First-principles data

Q: What does HSE06@PBE give for InAlO3 in R32 (-1.5% biaxial strain in the (11-20) plane)?
A: The calculated smallest direct gap is 4.286 eV.

Task: estimate the HSE06@PBE result for CdZn2S3 in P3m1.
Answer: calculated smallest direct gap 2.553 eV

Task: estimate the PBE result for W2MoO9 in Cmmm (+2.25% biaxial strain in the (001) plane, other dimensions held).
Answer: calculated smallest direct gap 0.850 eV

Q: What does PBEsol give for LaZrNO2 in Pmma (at 10 GPa)?
A: The calculated smallest direct gap is 1.310 eV.
Experimentally, LaZrNO2 (Pnma) at ambient pressure has a band gap of 2.8 eV.

Q: What does PBEsol give for ordered In0.5Ga0.25Al0.25N in P3m1?
A: The calculated smallest direct gap is 0.187 eV.

Task: estimate the HSEsol result for lithium niobite (LiNbO2).
Answer: calculated smallest direct gap 2.394 eV

Task: estimate the HSE06@PBE result for Ba2SrO3 in P-3m1.
Answer: calculated smallest direct gap 3.981 eV

Q: What does LDA give for Al7As4Sb3 in R3m (+1% biaxial strain in the (0001) plane, other dimensions held)?
A: The calculated smallest direct gap is 0.668 eV.

Task: estimate the GW (G₀W₀@PBE) result for ordered In0.5Ga0.5S in P-6m2 (on the lattice of InGaSe2).
Answer: calculated smallest direct gap 1.363 eV

Task: estimate the HSE06@PBE result for WO3 in P4/nmm (+1.5% uniaxial strain along [001]).
Answer: calculated smallest direct gap 2.214 eV
Experimentally, unstrained WO3 (P21/c) has a smallest direct gap of 3.5 eV (direct optical gap, photoelectrochemical).

Task: estimate the PBE result for KSrI3 in Pm-3m (at 1.5 GPa).
Answer: calculated smallest direct gap 3.475 eV

Task: estimate the LDA result for 2H-SiC (started as wurtzite).
Answer: calculated smallest direct gap 3.877 eV
Experimentally, SiC (cubic, F-43m) has a smallest direct gap of 6.0 eV (300 K).

Q: What does SCAN give for zinc blende BeSe?
A: The calculated smallest direct gap is 4.995 eV.
Measurements on BeSe (F-43m) find a smallest direct gap of 5.5 eV (zincblende, direct gap at zone centre).

Q: What does TPSS give for Bi2Sb4Te9 in P-3m1?
A: The calculated smallest direct gap is 0.267 eV.

Q: What does PBEsol give for Mg4CdZnO6 in P2/m (at 4 GPa)?
A: The calculated smallest direct gap is 2.667 eV.

Q: What does r2SCAN give for BaSrPdO3 in Imm2?
A: The calculated smallest direct gap is 0.957 eV.

Task: estimate the r2SCAN result for ordered Sn0.75Ge0.25Se2 in P2/m (remark: doubtful).
Answer: calculated smallest direct gap 0.604 eV

Q: What does HSE06@PBE give for GaAlO3 in R3c (at 5 GPa)?
A: The calculated smallest direct gap is 6.024 eV.
Experiment gives GaAlO3 (alloy, R-3c) a band gap of 6.45 eV (film, XPS energy-loss onset).

Q: What does PBE0@PBE give for HfOS in P2_13?
A: The calculated smallest direct gap is 5.578 eV.

Task: estimate the revPBE result for SnSrTi2O6 in Amm2.
Answer: calculated smallest direct gap 1.913 eV

Q: What does HSE06@PBE give for InBP2 in P-4m2?
A: The calculated smallest direct gap is 1.165 eV.

Task: estimate the PBE result for LiBiF4 in R-3m.
Answer: calculated smallest direct gap 4.200 eV

Task: estimate the PBE result for BaAg2Se2 in P-3m1.
Answer: calculated smallest direct gap 0.536 eV

Task: estimate the LDA result for Na5Sr2As3 in I4/mmm (remark: doubtful: the gap is so narrow that the bands may be crossed or inverted).
Answer: calculated smallest direct gap 0.279 eV

Q: What does HSE06@PBE give for Si2GeN4 in P2_1/m (-1% uniaxial strain along [100])?
A: The calculated smallest direct gap is 5.559 eV.

Task: estimate the HSE06@PBE result for CaB2SnO6 in R-3 (at 6 GPa).
Answer: calculated smallest direct gap 6.482 eV

Q: What does PBE+D3 give for ordered GaTe0.375Se0.375S0.25 in Pm (+6.75% shear strain between [100] and [010])?
A: The calculated smallest direct gap is 0.557 eV.

Task: estimate the HSE06@PBE result for ordered In1.5Al0.5O3 in R3 (-3.6% biaxial strain in the (0001) plane, other dimensions held).
Answer: calculated smallest direct gap 3.968 eV

Q: What does PBE give for rutile-type ZrO2 in P42/mnm (-0.5% biaxial strain in the (001) plane)?
A: The calculated smallest direct gap is 3.673 eV.
Experimentally, unstrained ZrO2 (monoclinic, P21/c) has a smallest direct gap of 5.3 eV (electron energy loss spectroscopy).

Task: estimate the GW (G₀W₀@PBE) result for C in Ia-3.
Answer: calculated smallest direct gap 3.693 eV
As measured, C (diamond) has a smallest direct gap of 7.3 eV (E0' transition).

Q: What does B3LYP give for low-cristobalite GaPO4 (+0.8% uniaxial strain along [010])?
A: The calculated smallest direct gap is 6.739 eV.
In the lab, unstrained GaPO4 (P3121) shows a band gap of 7.1 eV.

Q: What does PBEsol0 give for B20 RuSi (remark: doubtful: the step to a band edge, which was taken from another method's bands, may not hold here)?
A: The calculated smallest direct gap is 1.436 eV.
Experiment gives it a band gap of 0.31 eV (activated resistivity).